Simulation summary

[r²SCAN] Mn2CoSn [F-43m, No. 216], at 20 GPa: length of lattice vector a = 5.945 Å, ρ = 9.090 g/cc, mean NN distance = 2.574 Å, d_min(Sn–first shell) = 2.574 Å, maximum first-shell Sn–neighbour separation r_max = 2.574 Å, volumetric change = -12.17 % [experiment: Mn2CoSn (F-43m) at ambient pressure: a = 6.059 Å (polycrystal, powder XRD)]
[r²SCAN] BeHgC2N4 [C222, No. 21]: length of lattice vector a = 4.745 Å, b = 8.936 Å, unit-cell parameter c = 4.946 Å, ρ = 4.587 g/cc, mean NN distance = 1.421 Å
[r²SCAN+D3(BJ)] CF4 [C2/c, No. 15]: length of lattice vector a = 8.354 Å, b = 4.213 Å, unit-cell parameter c = 8.261 Å, ρ = 2.312 g/cc, mean NN distance = 1.324 Å, conventional-cell β = 119.6 deg [experiment: a = 8.435, b = 4.32, c = 8.48 Å (diffraction, on the paper's own axes)]
[HSE06+D3] tetradymite (Bi2Te2S): length of lattice vector a = 4.236 Å, unit-cell parameter c = 30.24 Å, ρ = 7.477 g/cc, mean NN distance = 3.003 Å [experiment: a = 4.238, c = 29.589 Å (tetradymite), density 7.3 g/cm³ (tetradymite)]
[r²SCAN] CdS [R3m, No. 160]: length of lattice vector a = 4.161 Å, unit-cell parameter c = 30.48 Å, ρ = 4.724 g/cc, mean NN distance = 2.545 Å [experiment: CdS (P63mc): density 4.87 g/cm³]
[r²SCAN] Zr3Co2Cu3 [P-62m, No. 189], uniaxial strain ε = -1.5% along [0001]: length of lattice vector a = 6.701 Å, unit-cell parameter c = 3.199 Å, ρ = 7.771 g/cc, mean NN distance = 2.581 Å, d_min(Co–first shell) = 2.577 Å, maximum first-shell Co–neighbour separation r_max = 2.681 Å
[r²SCAN] Ti2NbCu12 [I4/m], at 10 GPa: length of lattice vector a = 5.620 Å, unit-cell parameter c = 11.25 Å, ρ = 8.893 g/cc, mean NN distance = 2.473 Å, d_min(Cu–first shell) = 2.454 Å, maximum first-shell Cu–neighbour separation r_max = 2.655 Å
[PBEsol] CoPt6Fe5 [Cmmm, No. 65], at 7.5 GPa: length of lattice vector a = 3.757 Å, b = 11.27 Å, unit-cell parameter c = 7.341 Å, ρ = 16.12 g/cc, mean NN distance = 2.613 Å, d_min(Co–first shell) = 2.614 Å
[r²SCAN+rVV10] HfSnS3Te [P3m1, No. 156]: length of lattice vector a = 3.740 Å, unit-cell parameter c = 12.42 Å, ρ = 5.752 g/cc, mean NN distance = 2.628 Å
[PBEsol] MnCo3Pd [Imm2], -2.4% biaxial strain in the (010) plane (remark: doubtful): length of lattice vector a = 2.466 Å, b = 3.563 Å, unit-cell parameter c = 12.52 Å, ρ = 10.21 g/cc, mean NN distance = 2.361 Å, d_min(Mn–first shell) = 2.335 Å
[PBEsol] ScGaAlN3 [P3m1, No. 156]: length of lattice vector a = 3.023 Å, unit-cell parameter c = 7.320 Å, ρ = 5.266 g/cc, mean NN distance = 2.106 Å, d_min(Sc–first shell) = 2.182 Å, maximum first-shell Sc–neighbour separation r_max = 2.187 Å
[r²SCAN] MgHg3Se4 [Fmm2]: length of lattice vector a = 8.666 Å, b = 8.668 Å, unit-cell parameter c = 12.24 Å, ρ = 6.802 g/cc, mean NN distance = 2.614 Å
[HSE06] Ga2F3 [C2/m, No. 12], at 16 GPa: length of lattice vector a = 12.88 Å, b = 3.861 Å, unit-cell parameter c = 5.071 Å, ρ = 5.504 g/cc, mean NN distance = 2.010 Å, d_min(F–first shell) = 1.931 Å
[r²SCAN] Ba3As2S8 [P-3m1, No. 164]: length of lattice vector a = 6.781 Å, unit-cell parameter c = 8.829 Å, ρ = 3.865 g/cc, mean NN distance = 2.380 Å, d_min(Ba–first shell) = 3.050 Å, maximum first-shell Ba–neighbour separation r_max = 3.647 Å
[HSE06] ordered Ta1.5Nb0.5O5 [Cm, No. 8], +0.8% isotropic strain within the (001) plane: length of lattice vector a = 7.727 Å, b = 7.756 Å, unit-cell parameter c = 6.762 Å, ρ = 6.806 g/cc, mean NN distance = 1.931 Å, d_min(O–first shell) = 1.864 Å
[PBEsol] Mn2Ga5 [P4/mbm, No. 127], +3.6% isotropic strain within the (110) plane: length of lattice vector a = 8.736 Å, unit-cell parameter c = 2.744 Å, ρ = 7.282 g/cc, mean NN distance = 2.603 Å, d_min(Ga–first shell) = 2.557 Å, maximum first-shell Ga–neighbour separation r_max = 2.913 Å [experiment: unstrained Mn2Ga5 (κ, Hg5Mn2 type, P4/mbm): a = 8.8, c = 2.69 Å]